{"compound": "CrIrTe", "space_group": "Amm2, no. 38", "method": "r²SCAN+rVV10", "magnetization [T]": 0.056, "spin polarization ratio at the Fermi level [%]": -22}
{"compound": "Zr2RuZn3", "space_group": "R-3m, no. 166", "method": "DFT-r2SCAN", "magnetization [T]": 0.14, "spin polarization ratio at the Fermi level [%]": 0.0}
{"compound": "Ni3Cr2Sb(PO4)6", "space_group": "R3, no. 146", "method": "r²SCAN+U", "magnetization [T]": 0.30, "spin polarization ratio at the Fermi level [%]": 99}
{"compound": "Sr8PN2", "space_group": "C2/m, no. 12", "method": "r²SCAN+rVV10", "magnetization [T]": 0.022, "spin polarization ratio at the Fermi level [%]": 42}
{"compound": "Yb2FeSbO7", "space_group": "Imma", "method": "r²SCAN+U", "magnetization [T]": 0.18}
{"compound": "GdMnSi", "space_group": "P4/nmm, no. 129", "measured": "saturation moment per atom 1.667 μB (magnetisation)", "method": "DFT-r2SCAN", "magnetization [T]": 1.55, "spin polarization ratio at the Fermi level [%]": -11}
{"compound": "VMn2B4", "space_group": "Immm, no. 71", "method": "DFT-r2SCAN", "magnetization [T]": 0.93, "spin polarization ratio at the Fermi level [%]": -20}
{"compound": "C14H16MnN2O6", "space_group": "P21/c, no. 14", "method": "r²SCAN+rVV10", "magnetization [T]": 0.17}
{"compound": "Ag2MnPuO6", "space_group": "R-3, no. 148", "method": "DFT-r2SCAN", "magnetization [T]": 0.49}
{"compound": "CoNi3Cu2", "space_group": "P-3m1, no. 164", "method": "DFT-r2SCAN", "magnetization [T]": 0.68, "spin polarization ratio at the Fermi level [%]": -68}
{"compound": "LiCeHf2N4", "space_group": "Cmcm", "method": "DFT-r2SCAN", "magnetization [T]": 0.094, "spin polarization ratio at the Fermi level [%]": 74}
{"compound": "Pa8HfS17", "space_group": "C2/m, no. 12", "method": "DFT-r2SCAN", "magnetization [T]": 0.20, "spin polarization ratio at the Fermi level [%]": 100}
{"compound": "NpFe", "space_group": "Fd-3m, no. 227", "method": "DFT-r2SCAN", "magnetization [T]": 0.39, "spin polarization ratio at the Fermi level [%]": 75}
{"compound": "Nb6Cr5Al", "space_group": "Immm, no. 71", "method": "DFT-r2SCAN", "magnetization [T]": 0.10, "spin polarization ratio at the Fermi level [%]": -36}
{"compound": "Ba2MgIn", "space_group": "Cmcm, no. 63", "method": "DFT-r2SCAN", "magnetization [T]": 0.043, "spin polarization ratio at the Fermi level [%]": 30}
{"compound": "Sc6AgTe2", "space_group": "P-62m, no. 189", "method": "DFT-r2SCAN", "magnetization [T]": 0.029, "spin polarization ratio at the Fermi level [%]": -5}
{"compound": "MnPd4PtP", "space_group": "P4/mmm, no. 123", "method": "DFT-r2SCAN", "magnetization [T]": 0.51, "spin polarization ratio at the Fermi level [%]": 40}
{"compound": "VO2", "space_group": "C2/m", "method": "r²SCAN+U", "magnetization [T]": 0.34}
{"compound": "La3Ag", "space_group": "P4/mmm, no. 123", "method": "DFT-r2SCAN", "magnetization [T]": 0.078, "spin polarization ratio at the Fermi level [%]": -13}
{"compound": "CeNiPaS4", "space_group": "P-1", "method": "DFT-r2SCAN", "magnetization [T]": 0.078}
{"compound": "Ca3Mg2V3O12", "space_group": "I41/acd, no. 142", "method": "r²SCAN+U", "magnetization [T]": 0.049}
{"compound": "Y3Mg4Ag", "space_group": "P4/mmm, no. 123", "method": "DFT-r2SCAN", "magnetization [T]": 0.047, "spin polarization ratio at the Fermi level [%]": 7}
{"compound": "TiVCo2", "space_group": "P4/mmm, no. 123", "method": "DFT-r2SCAN", "magnetization [T]": 0.69, "spin polarization ratio at the Fermi level [%]": 72}
{"compound": "Fe3Ru", "space_group": "P4/mmm, no. 123", "method": "DFT-r2SCAN", "magnetization [T]": 2.08, "spin polarization ratio at the Fermi level [%]": 40}